Computed values

triclinic Li2CoTiO4 (P-1, #2)
functional: MACE-MPA-0 (machine-learned potential)
Voigt–Reuss–Hill shear modulus: 66.36 GPa
polycrystalline Young's modulus (Hill): 169.3 GPa
maximum zone-centre phonon frequency ω_max of the modelled cell: 625.7 cm^-1
E − E(C2/m ordering): -1.421 meV/atom

monoclinic TaW3Ag (Cm, #8), uniaxial strain ∥ [001]: +2%
functional: r²SCAN+rVV10
remark: doubtful: the average over energy may be far from the value at the Fermi level itself, and can even change the other way
DOS near EF (about ±0.2 eV): 0.623 states/eV per atom

hexagonal MoAl5 (P6_322, #182)
functional: EAM (force field)
cell volume per atom: 17.0 A^3/atom
expt.: volume = 15.43 Å³/atom (diffraction)

tetragonal SrAl4 (I4/mmm, #139)
functional: PBEsol
volumetric mass density: 2.985 g/cm3
nearest-neighbor distance averaged over all atoms: 2.779 Å
a-axis lattice constant: 4.406 Å
c lattice constant: 11.21 Å
average Al-site bond length (first coordination sphere): 2.660 Å
expt.: density = 2.948 g/cm³ (X-ray density), a = 4.46 Å (BaAl4 type (D1_3), X-ray diffraction)

LaCuOSe (P4/nmm), -1.6% biaxial strain in the (001) plane
functional: r²SCAN+D3(BJ)
E(ε) − E(0): 4.895 meV/atom
average in-plane stress (σxx + σyy)/2 (tensile > 0): -2.722 GPa

monoclinic Ti3VO8 (C2/m, #12), uniaxial strain ∥ [010]: +1.5%
functional: PBEsol
longest Ti–neighbour distance in the first coordination sphere: 1.970 Å
mean strain normal to the load axis: -0.504 %

In4Se3S, 2D sheet, under an in-plane biaxial strain of +4%
functional: HSE06@PBE
calculated E_gap: 1.39 eV

ZnSnO3 (P2/c), -2% biaxial strain in the (001) plane
functional: PBE
lowest optical-branch frequency at the BZ center (negative for an imaginary mode): 52.06 cm^-1

TiReS4 (P-6m2), on the lattice of WReS4
functional: PBE+D3(BJ)
magnetic moment per atom: 0.08 μB per atom

InGa3O6 (R-3), R-3 order with 12% unlike pairs
functional: PBE
E_f: -1.70 eV/atom

tetragonal CaSrO4 (I422, #97)
functional: PBEsol
calculated E_gap: 2.63 eV

CdZnSeTe (P3m1)
functional: PET-OMat-S (machine-learned potential)
cell volume per atom: 29.8 A^3/atom

tetragonal SbGaP2 (P-4m2, #115)
functional: PBE
volumetric mass density: 4.132 g/cm3
nearest-neighbor distance averaged over all atoms: 2.485 Å
a-axis lattice constant: 3.982 Å
c lattice constant: 6.423 Å
average Sb-site bond length (4 nearest neighbors): 2.727 Å

cubic perovskite SrNbO3 (Pm-3m, #221), -2.4% biaxial strain parallel to (001)
functional: PBEsol
remark: doubtful: the k-mesh, or the interpolation on it, may be too coarse
N(EF): 0.227 states/eV per atom

tetragonal CdZnSe2 (P-4m2, #115)
functional: PBEsol
a-axis lattice constant: 4.124 Å
c lattice constant: 5.921 Å
volumetric mass density: 5.535 g/cm3
nearest-neighbor distance averaged over all atoms: 2.500 Å

Zn2SSe (R3m), +2.4% uniaxial strain along [0001], other dimensions held
functional: PBEsol
remark: without LO-TO splitting
highest Γ-point phonon frequency: 285 cm^-1

hexagonal InGaSe2 (P-6m2, #187), (0001) in-plane biaxial strain of +1.6%, no out-of-plane cell relaxation
functional: GLLB-SC
calculated E_gap: 0.97 eV

hexagonal TiMoN2 (P6_3/mmc, #194), -2% biaxial strain parallel to (0001)
functional: PBEsol
DOS near EF (about ±0.2 eV): 0.571 states/eV per atom

tetragonal YbZrWO6 (P4mm, #99)
functional: PBE
remark: doubtful: it includes the strain energy of another functional's geometry
E_f: -2.77 eV/atom

trigonal LuYO3 (P3m1, #156)
functional: GW (G₀W₀@PBE)
remark: doubtful: the result may have an error that comes from the set-up or the analysis
calculated min. direct gap: 4.405 eV

4H-ZnS (P63mc)
functional: r2SCAN
remark: doubtful: it includes the strain energy of another functional's geometry
energy relative to the R3m phase: 0.65 meV/atom

hexagonal Be2TaVC2 (P-6m2, #187)
functional: PBE
cell volume per atom: 8.7 A^3/atom

cubic Mn3O4
functional: PET-OMat-S (machine-learned potential)
lowest optical-branch frequency at the BZ center (negative for an imaginary mode): -534.5 cm^-1

Na2CuF4 (P21/c)
functional: PBE+D3(BJ)
average electron effective mass: 4.13 m_e

monoclinic CuIn4 (C2/m, #12)
functional: PET-MAD-S 1.6 (machine-learned potential)
remark: doubtful: it relaxed to a cell whose proportions differ from the given one's by over 8%
lowest optical-branch frequency at the BZ center (negative for an imaginary mode): 21.02 cm^-1

orthorhombic LaV2GeSi (Imma, #74)
functional: PBE
largest atomic spin magnetic moment: 0.000 Bohr magnetons

Bi2S3, 2D sheet, under an in-plane biaxial strain of -2%
functional: LDA
average electron effective mass: 0.14 m_e

trigonal PbSi5C6 (P3m1, #156)
functional: PET-MAD-S 1.6 (machine-learned potential)
K0: 184 GPa

tetragonal Ca2PbSnO6 (I4/m, #87)
functional: PBEsol
volumetric mass density: 6.273 g/cm3
nearest-neighbor distance averaged over all atoms: 2.140 Å
a-axis lattice constant: 5.656 Å
c lattice constant: 8.309 Å
average Sn-site bond length (6 nearest neighbors): 2.050 Å

rhombohedral GeSiCSn (R3m, #160)
functional: PBE
a-axis lattice constant: 3.714 Å
c lattice constant: 38.09 Å
volumetric mass density: 5.067 g/cm3
nearest-neighbor distance averaged over all atoms: 2.179 Å
shortest Si nearest-neighbour distance: 1.918 Å
longest Si–neighbour distance in the first coordination sphere: 2.417 Å

orthorhombic BaTiO2S (Pmm2, #25), -2.4% biaxial strain parallel to (010)
functional: PBEsol
a-axis lattice constant: 3.619 Å
unit cell dimension b: 4.804 Å
c lattice constant: 4.770 Å
volumetric mass density: 4.991 g/cm3
nearest-neighbor distance averaged over all atoms: 2.149 Å
shortest Ba nearest-neighbour distance: 2.949 Å

tetragonal Cu (I4/mmm, #139)
functional: AM05
DOS near EF (about ±0.2 eV): 0.310 states/eV per atom